Q: What does AM05 give for YGaO3 (R32)?
A: The mean electron effective mass is 0.37 electron masses.

Q: What does DFT-PBEsol give for pyrochlore Mn2Y2O7 (uniaxially strained by -0.75% along [001])?
A: The volume is 10.8 Å³ per atom.
When unstrained Mn2Y2O7 (Fd-3m) is measured, the volume is 11.03 Å³/atom (diffraction).